{"compound": "Ni9Li2Si3O16", "space_group": "Cm", "method": "r2SCAN", "bulk modulus [GPa]": 197}
{"compound": "K4ZnO3 (potassium zinc oxide)", "space_group": "Cc", "system": "(10-1) slab", "method": "r2SCAN", "remark": "perhaps lowered by a distortion", "surface energy [J/m2]": 0.33}
{"compound": "MgBe3Te4 (magnesium beryllium telluride)", "space_group": "Pmn21", "method": "HSEsol", "calculated band gap [eV]": 2.93}
{"compound": "Ga3AlN4 (gallium aluminum nitride)", "space_group": "P-43m", "method": "HSE06", "net magnetic moment [μB/atom]": 0.00}
{"compound": "RuRh3", "space_group": "R-3m", "method": "PBEsol", "net magnetic moment [μB/atom]": 0.00}
{"compound": "spinel manganese thiochromite", "space_group": "Fd-3m", "system": "(110) slab", "method": "r2SCAN", "surface energy [J/m2]": 1.04}
{"compound": "cubic GaMn3", "space_group": "Fm-3m", "method": "OFR2", "formation energy [eV/atom]": -0.10}
{"compound": "TlLaMo2O8 (thallium lanthanum molybdenum oxide)", "space_group": "I-4", "method": "r2SCAN", "bulk modulus [GPa]": 73}
{"compound": "BaGaSi5", "space_group": "Pnma", "method": "PBEsol", "bulk modulus [GPa]": 76}
{"compound": "WB2S4", "space_group": "P3m1", "method": "HSE06", "calculated band gap [eV]": 2.13}
{"compound": "GaSCl", "space_group": "P3m1", "system": "bands: hse06, direction: fastest, kelvin: 300, field: 100, length: 50", "method": "ensemble Monte Carlo (on r2SCAN's valleys corrected by HSE06)", "mean velocity of electrons over their first 50 nm at 100 kV/cm [10⁷ cm/s]": 1.16, "electron mobility along the field by Monte Carlo [cm²/(V s)]": 140}
{"compound": "ammonium dihydrogen arsenate", "space_group": "I-42d", "method": "r2SCAN", "volume [Å³/atom]": 9.3, "experiment": "volume 9.53 Å³/atom (diffraction)"}
{"compound": "Mg2Mn3Mo5N10 (magnesium manganese molybdenum nitride)", "space_group": "R3m", "method": "HSE06", "calculated least direct gap [eV]": 2.11}
{"compound": "LiGa2Ge2 (lithium gallium germanide)", "space_group": "I-42d", "system": "pair: Ga Ge", "method": "a learned potential, in random cells that it relaxed and DFT didn't", "ordering energy by a learned potential, in cells that it relaxed and DFT didn't [meV per atom]": 27}
{"compound": "YTOS", "space_group": "I4/mmm", "method": "G0W0 with spin-orbit coupling", "calculated band gap [eV]": 2.56, "experiment": "band gap 1.9 eV"}
{"compound": "GaCuGeSiAs4", "space_group": "I-4", "method": "HSE06", "calculated least direct gap [eV]": 1.07, "density [g/cm³]": 5.11, "energy above competing phases [meV/atom]": -3}
{"compound": "CoFe3IrS13", "space_group": "P21", "method": "DD-r2SCANH with spin-orbit coupling", "calculated band gap [eV]": 0.95}
{"compound": "CuAu-ordered AlGaN2", "system": "temperature: 300, grain: 20, mass of: Ga, mass: 27.0", "method": "Boltzmann equation in r2SCAN, with Ga's mass set to 27", "mean lattice thermal conductivity at 300 K by the Boltzmann equation in r2SCAN, with one element's mass changed [W/(m K)]": 236.63, "lattice thermal conductivity in its best direction at 300 K by the Boltzmann equation in r2SCAN, with one element's mass changed [W/(m K)]": 239.86, "lattice thermal conductivity in its worst direction at 300 K by the Boltzmann equation in r2SCAN, with one element's mass changed [W/(m K)]": 230.19, "ratio of the best direction's lattice thermal conductivity to the worst's at 300 K by the Boltzmann equation in r2SCAN, with one element's mass changed": 1.04, "mean lattice thermal conductivity with one isotope of each element at 300 K by the Boltzmann equation in r2SCAN, with one element's mass changed [W/(m K)]": 247.07, "mean width of the phonons, as a share of their frequency, at 300 K by the Boltzmann equation in r2SCAN, with one element's mass changed [%]": 0.20}
{"compound": "lead polonide", "space_group": "P63/mmc", "method": "HSE06 with spin-orbit coupling", "band gap by HSE06 with spin-orbit coupling [eV]": 0.00, "inversion energy by HSE06 (negative if inverted) [eV]": -1.06, "topological band gap by HSE06 [eV]": 0.00}
{"compound": "TaMoO4", "space_group": "I41md", "system": "double counting: following, bands: r2scan, kelvin: 600, wavelength: 633", "method": "r2SCAN+DMFT at 600 K with no U on the anions", "reflectance at 633 nm by DMFT [%]": 25, "absorption coefficient at 633 nm by DMFT [per μm]": 15.1, "photon energy at which an insulator's absorption reaches 5 per μm by DMFT [eV]": 1.3, "solar absorptance of a 200 nm film by DMFT [%]": 67}
{"compound": "Li2TiSe3", "space_group": "C2/m", "system": "(11-1) surface", "method": "r2SCAN+rVV10", "surface energy [J/m2]": 0.50}
{"compound": "Fe7O8 (iron oxide)", "space_group": "R3m", "method": "r2SCAN", "density [g/cm³]": 5.74, "energy above competing phases [meV/atom]": 166, "cohesive energy [eV/atom]": 5.06, "states at Fermi level [per eV per atom]": 0.52}
{"compound": "Ca3InO2", "space_group": "P63/mmc", "method": "r2SCAN", "shear modulus [GPa]": 48, "Young's modulus [GPa]": 118}
{"compound": "Al2Ba3O5Te", "space_group": "P213", "method": "r2SCAN", "density [g/cm³]": 4.69, "energy above competing phases [meV/atom]": 92, "cohesive energy [eV/atom]": 5.64}